formula  space group  system  expt.  functional  remark  volume [Å³/atom]
BaMnZnF6  P312  -  -  MACE-MPA-0 (machine-learned potential)  -  17.0
SrSnO3  Imma  (100) plane strained biaxially by -2%  unstrained SrSnO3 (Pnma): volume = 13.13 Å³/atom (diffraction)  DFT-PBEsol  -  12.9
C4H5N3O5  P-1  under 1 GPa pressure  C4H5N3O5 (P-1) at ambient pressure: volume = 9.84 Å³/atom (170 K, diffraction)  r2SCAN+D3(BJ)  -  8.9
Ti8MoWCo6  I4/mmm  -  -  MACE-MPA-0 (machine-learned potential)  -  13.9
antiperovskite Ca3SnO  Pm-3m  -  volume = 22.59 Å³/atom (diffraction)  r2SCAN-L  -  22.2
Pb2SnHg2Se5  I4mm  -  -  PET-OMat-S (machine-learned potential)  -  27.5
Rh3Ag2In  P4/mmm  -  -  DFT-r2SCAN  -  15.9
Ti4MoGeSi2  Imm2  +1.2% biaxial strain in the (001) plane  -  DFT-r2SCAN  -  15.2
W2MnPtNi2  P4mm  -  -  DFT-PBEsol  not the ground state  13.1
SrCaLa2Ag2S6  Pm  -  -  DFT-r2SCAN  -  24.5
Fe3In4  C2/m  at 4 GPa  -  PET-OMat-S (machine-learned potential)  -  18.4
CuNiO2  Pmmm  -0.5% uniaxial strain along [010]  -  DFT-PBEsol  -  10.1
L12 TiPt3  -  -  volume = 14.80 Å³/atom (diffraction)  rSCAN  -  15.1
Ti2MoNi  P4/mmm  -  -  revTPSS  -  14.4
CaCrF6  Fm-3m  -  CaCrF6 (R-3): volume = 14.54 Å³/atom (diffraction)  OFR2  -  16.6
C15 TiCo2  -  -  volume = 12.55 Å³/atom (diffraction)  WC  -  11.8
CuGa4MnSe8  R3m  (0001) plane strained biaxially by +4.5%  -  DFT-PBEsol  -  22.2
CoMnF6  R-3  -  -  CHGNet 0.3.0 (machine-learned potential)  -  12.6
TiRuIr2Si5  P3m1  -  -  DFT-r2SCAN  -  15.6
Co2AlSi  Fm-3m  no spin  -  HSEsol  -  10.3
Ta2Nb2SiC2  R3m  R3m-ordered, unlike-pair fraction 14%  -  DFT-r2SCAN  -  14.0
Sr5Ba  P4/mmm  -  -  PBEsol+D3(BJ)  -  49.2
Cd2CuC10N4O8H14Cl4  P-1  -  volume = 12.39 Å³/atom (190 K, diffraction)  DFT-HSE06  -  13.1
Cu2ZnHfS4  I-4  -  -  DFT-r2SCAN  -  19.7
MoNbS4  Pmmn  -  -  rVV10  -  19.3
CoZrO3  R-3  -  -  rigid-ion Morse (force field)  -  12.0
CoSbS3  C2/m  -  -  rev-vdW-DF2  -  19.8
TaNbZn4Tl2  P4/mmm  -  -  PET-OMat-S (machine-learned potential)  -  17.6
MoW3SSe7  P3m1  -  -  r2SCAN+D3(BJ)  -  20.2
YAlCO  R-3m  -0.8% uniaxial deformation along [11-20]  -  DFT-PBEsol  -  13.1
CuSe2F  C2221  -  -  SevenNet-0 (machine-learned potential)  doubtful: it relaxed to a cell whose proportions differ from the given one's by over 8%  19.1
C12H6Se6  C2/c  under 8 GPa pressure  C12H6Se6 (C2/c) at ambient pressure: volume = 16.01 Å³/atom (295 K, diffraction)  BEEF-vdW  doubtful: the cell isn't fully relaxed  11.8